1. TcNiBa$_2$O$_6$ [Fm$\bar{3}$m, no. 225]: r2SCAN mass density 6.79 g/cm3, energy above the convex hull of competing phases -30 meV per atom, atomisation energy per atom 5.43 eV/atom, DOS at the Fermi level 0.48 per eV per atom
2. α-B: PBE average volume per atom 7.2 Å^3/atom; vs measured: volume 7.32 Å³/atom (diffraction)
3. WSrO$_4$ [Cmcm, no. 63]: r2SCAN mass density 5.56 g/cm3, energy above the convex hull of competing phases 76 meV per atom, atomisation energy per atom 6.33 eV/atom; vs measured: WSrO4 (tetragonal, I41/a): density 6.372 g/cm³ (X-ray)
4. Th$_2$Y$_3$P$_4$ [R$\bar{3}$m, no. 166]: r2SCAN+rVV10 maximum local moment m$_{max}$ 0.13 Bohr magnetons, J$_s$ 0.05 T, absolute spin polarisation at the Fermi level 36 %, magnetic energy difference ΔE = E$_{other}$ − E$_{FM}$ (lowest-energy other order) 15.8 meV per magnetic atom
5. Tl$_4$Pd$_3$NaCs$_2$ [R3m, no. 160]: r2SCAN formation energy per atom -0.20 eV/atom
6. PbC2O4 [P-1]: r2SCAN+rVV10 mass density 5.47 g/cm3, energy above the convex hull of competing phases 70 meV per atom, atomisation energy per atom 5.59 eV/atom
7. InLiRb$_2$F$_6$ [Fm$\bar{3}$m, no. 225]: r2SCAN net magnetization 0.00 Bohr magnetons per atom
8. ZnBa$_2$P$_2$ [Ibam, no. 72]: the RPA on formation and cohesion (on PBEsol's orbitals) energy of formation from the elements within the RPA -1.06 eV/atom, cohesive energy E$_{coh}$ from ACFDT-RPA 3.33 eV/atom
9. FeOCl·2H$_2$O [Pmmn, no. 59]: r2SCAN+U+rVV10 maximum local moment m$_{max}$ 3.72 Bohr magnetons, J$_s$ 0.00 T, magnetic energy difference ΔE = E$_{other}$ − E$_{FM}$ (lowest-energy other order) -199 meV per magnetic atom
10. SrSc4HfN6 [P-3m1]: r2SCAN average volume per atom 12.5 Å^3/atom
11. KZn(BH4)3 [R3]: r2SCAN mass density 1.27 g/cm3, energy above the convex hull of competing phases 16 meV per atom, atomisation energy per atom 3.08 eV/atom
12. Mo$_3$Se$_2$I$_2$ [P1, no. 1]: r2SCAN formation energy per atom -0.51 eV/atom
13. Fe$_3$Lu$_2$Si [P6$_3$/mmc, no. 194]: PBE net magnetization 0.00 Bohr magnetons per atom
14. Mn$_3$TlO$_6$ [C2/m, no. 12]: r2SCAN+rVV10 mass density 5.50 g/cm3, energy above the convex hull of competing phases 54 meV per atom, atomisation energy per atom 4.86 eV/atom
15. MgS$_2$ [P$\bar{4}$2$_1$m, no. 113]: HSEsol average volume per atom 19.4 Å^3/atom
16. FeTiP [Pnma, no. 62], nonmagnetic calculation: r2SCAN mass density 6.18 g/cm3, atomisation energy per atom 5.21 eV/atom, DOS at the Fermi level 0.80 per eV per atom